When monoclinic SeSn3Te2 in C2/m (+1.6% uniaxial strain along [010]) is calculated with DFT-PBEsol, the V/N is 29.6 A^3/atom. We ran PET-OMAD-S (machine-learned potential) on tetragonal CdS2Sn in P4/mmm (+1% uniaxial strain along [100]) and found that its softest optical mode frequency at q = 0 (negative if unstable) is 50.48 cm-1. We ran DFT-PBE on half-Heusler AuLiSb (+3% uniaxial strain along [110]) and found that its density of states at the Fermi energy is 0.439 states/eV per atom, its Fermi velocity averaged over the Fermi surface is 7.629 10⁵ m/s, its E_strained − E_unstrained is 1.679 meV atom⁻¹ and its σ_uniaxial (tensile > 0) is 0.985 GPa. When a sheet of PbPS3 is calculated with DFT-PBE, the electron affinity χ is 4.06 eV. We ran DFT-PBE on KNaHI in P4mm and found that its softest optical mode frequency at q = 0 (negative if unstable) is 38.42 cm-1, its one-third of the trace of the high-frequency dielectric tensor is 2.805, its polarization-averaged long-wavelength refractive index is 1.675 and its birefringence n∥ − n⊥ relative to the optic axis is -0.056. We ran DFT-PBEsol on hexagonal B2Ni13Y3 in P6/mmm (+1.5% biaxial strain in the (0001) plane) and found that its density of states N(E) averaged over approximately EF ± 0.4 eV is 0.805 states/eV per atom, its spin polarisation near the Fermi level is -13.31 %, its largest on-site spin moment is 0.218 μ_B, its E_strained − E_unstrained is 5.056 meV atom⁻¹ and its average of the two in-plane principal stresses (tension taken as positive) is 4.329 GPa. We ran DFT-PBE on monoclinic GeSi in Pm and found that its d_min(Si–any atom) is 2.376 angstrom. We ran MACE-MPA-0+D3(BJ) (machine-learned potential) on tetragonal N11Si6Y3 in P4bm (-1% uniaxial strain along [001]) and found that its V/N is 11.7 A^3/atom. When tetragonal PbSn in I-4m2 is calculated with RPBE, the density of states N(E) averaged over approximately EF ± 0.2 eV is 0.575 states/eV per atom and the Fermi velocity averaged over the Fermi surface is 11.63 10⁵ m/s. When Ba2ZrSnO6 in P4/mmm is calculated with HSE06@PBE, the calculated minimum direct band gap is 5.433 eV. Experiment gives BaZr0.5Sn0.5O3 (alloy, Pm-3m) a band gap of 4.2 eV (UV-vis diffuse reflectance at room temperature). When orthorhombic Fe3Ni5PdPt3 in Pmmm is calculated with DFT-PBEsol, the V/N is 12.3 A^3/atom. We ran LAK on cubic EuHfKMoO6 in F-43m (remark: doubtful) and found that its density of states N(E) averaged over approximately EF ± 0.2 eV is 0.476 states/eV per atom and its spin polarisation near the Fermi level is 99.66 %. When orthorhombic HfO9Pb3Zr2 in Cmmm is calculated with DFT (LDA), the V/N is 13.8 A^3/atom. When TiGe in P63/mmc is calculated with DFT-r2SCAN, the V/N is 21.4 A^3/atom. We ran MACE-MPA-0 (machine-learned potential) on aluminum and found that its V/N is 16.5 A^3/atom. Experiment gives Al (Fm-3m) a volume of 16.60 Å³/atom (diffraction). We ran WC on anatase titanium dioxide (remark: doubtful: it includes the strain energy of another functional's geometry) and found that its energy relative to the rutile phase is -17.81 meV atom⁻¹. We ran DFT-PBE on trigonal Cd2SSe in P3m1 (+2.25% biaxial strain in the (11-20) plane) and found that its calculated minimum direct band gap is 0.532 eV. We ran rSCAN on orthorhombic FeMoPt2 in Pmmm and found that its density of states N(E) averaged over approximately EF ± 0.4 eV is 0.707 states/eV per atom and its largest on-site spin moment is 3.084 μ_B. When trigonal CrN2Zr in P-3m1 is calculated with DFT-PBE (remark: not the ground state), the magnetic moment per atom is 0.60 μB/atom. We ran DFT-PBE on tetragonal Ca2O8TeW in I-4 (remark: doubtful) and found that its directionally averaged hole effective mass (harmonic mean) is 3.032 mₑ. We ran DFT-r2SCAN on rhombohedral GaInO3 in R3c (+0.8% biaxial strain in the (0001) plane) and found that its V/N is 11.1 A^3/atom. In experiments on unstrained GaInO3 (P63/mmc), the volume is 11.42 Å³/atom (diffraction). We ran PET-OMat-S (machine-learned potential) on monoclinic Co2Ge3Pt2Si in Pm and found that its E_form is -0.42 eV/atom. We ran DFT-PBE on orthorhombic S2WZr in Pmm2 (-3% uniaxial strain along [010]) (remark: doubtful) and found that its E_strained − E_unstrained is 11.48 meV atom⁻¹. When trigonal AsMnPV in P3m1 is calculated with DFT-PBEsol, the density of states N(E) averaged over approximately EF ± 0.2 eV is 0.708 states/eV per atom, the Fermi velocity averaged over the Fermi surface is 2.265 10⁵ m/s, the spin polarisation near the Fermi level is -1.97 % and the largest on-site spin moment is 1.846 μ_B. We ran DFT-r2SCAN on RuPdNiSi6 in Imm2 and found that its density of states N(E) averaged over approximately EF ± 0.2 eV is 0.226 states/eV per atom. We ran SevenNet-l3i5 (machine-learned potential) on silver and found that its V/N is 18.1 A^3/atom. In experiments on it, the volume is 17.05 Å³/atom (293 K, diffraction). When anatase hafnium oxide is calculated with DFT-PBEsol, the V/N is 13.8 A^3/atom. In the lab, HfO2 (P21/c) shows a volume of 11.53 Å³/atom (diffraction). We ran DFT-PBE on LaLuTa2O8 in C2 and found that its volumetric mass density is 8.549 g/cc, its ⟨dNN⟩ is 1.984 angstrom, its unit-cell parameter a is 7.103 angstrom, its length of lattice vector b is 11.21 angstrom, its cell length c is 5.124 angstrom and its β (conventional cell) is 130.1 degrees. When greenockite (cadmium sulfide) (-0.75% biaxial strain in the (0001) plane) is calculated with Stillinger-Weber (force field), the E_strained − E_unstrained is 1.220 meV atom⁻¹ and the average of the two in-plane principal stresses (tension taken as positive) is -1.071 GPa. We ran DFT-PBEsol on rhombohedral Al2As3Bi2Ga3 in R3m (on the lattice of Ga3Al2Sb3Bi2) and found that its density of states N(E) averaged over approximately EF ± 0.2 eV is 0.116 states/eV per atom. We ran DFT-PBEsol on cuprite cuprous oxide and found that its V/N is 12.6 A^3/atom. In experiments on it, the volume is 12.96 Å³/atom (diffraction). When rhombohedral AlBNSb in R3m is calculated with DFT-PBEsol, the V/N is 14.4 A^3/atom.